{"formula": "Al2Ga3InN6", "sg": "Cm", "xc": "WC", "calculated smallest direct gap [eV]": 1.673}
{"formula": "AlBN2", "sg": "P-4m2", "xc": "DFT (PBE)", "calculated smallest direct gap [eV]": 3.052}
{"formula": "Al2GaP3", "sg": "I-4m2", "xc": "HSE06@PBE", "calculated smallest direct gap [eV]": 2.593}
{"formula": "T1-phase sodium niobium oxide", "sg": "Cmcm", "case": "-4.5% biaxial strain in (001), no Poisson relaxation", "xc": "DFT (PBEsol)", "calculated smallest direct gap [eV]": 1.867, "measured": "unstrained NaNbO3 (Pbcm): smallest direct gap = 4.45 eV (295 K, spectroscopic ellipsometry)"}
{"formula": "ilmenite-type lithium tantalate", "xc": "DFT (PBEsol)", "calculated smallest direct gap [eV]": 4.506, "measured": "LiTaO3 (R3c): smallest direct gap = 4.9 eV (298 K)"}
{"formula": "Na2H2OTe", "sg": "Pm", "case": "uniaxial strain ∥ [010]: -2%", "xc": "HSE06@PBE", "calculated smallest direct gap [eV]": 2.411}
{"formula": "M'-yttrium tantalate", "xc": "PBE0@PBE", "calculated smallest direct gap [eV]": 7.090, "measured": "YTaO4 (C2/c): optical gap = 5.0 eV (single crystal, absorption edge from Tauc plots of polarized transmittance)"}
{"formula": "PbSrAsBr", "sg": "Pmm2", "case": "P = 1.5 GPa", "xc": "PBE+D3", "remark": "doubtful: it relaxed to a cell whose proportions differ from the given one's by over 8%", "calculated smallest direct gap [eV]": 1.112}
{"formula": "PbZnTe2", "sg": "P-6m2", "xc": "HSE06 hybrid DFT", "calculated smallest direct gap [eV]": 0.979}
{"formula": "ordered Ga0.5In0.5N", "sg": "P-4m2", "case": "P = 1.5 GPa", "xc": "r2SCAN+rVV10", "calculated smallest direct gap [eV]": 0.662, "measured": "Ga0.5In0.5N (alloy, wurtzite, P63mc): band gap = 1.75 eV (film, 295 K, optical absorption)"}
{"formula": "Hf2TiS3Se3", "sg": "P3m1", "xc": "r2SCAN0", "calculated smallest direct gap [eV]": 1.794}
{"formula": "CdPbS2", "sg": "P3m1", "case": "P = 4 GPa", "xc": "GLLB-SC", "calculated smallest direct gap [eV]": 2.834}
{"formula": "GeSi2N4", "sg": "Pm", "case": "+0.8% biaxial strain in the (001) plane", "xc": "PBE0@PBE", "calculated smallest direct gap [eV]": 5.835}
{"formula": "cubic perovskite calcium titanium oxide", "xc": "HSE06 hybrid DFT", "calculated smallest direct gap [eV]": 3.881, "measured": "CaTiO3 (orthorhombic perovskite, Pnma): smallest direct gap = 3.5 eV (Gamma-Gamma, approximate)"}
{"formula": "Zn2CdMg3S6", "sg": "P3m1", "xc": "DFT (PBEsol)", "calculated smallest direct gap [eV]": 1.903}
{"formula": "PtK2H4", "sg": "I4/mmm", "case": "uniaxial strain ∥ [100]: -0.8%", "xc": "HSE06@PBE", "calculated smallest direct gap [eV]": 3.855}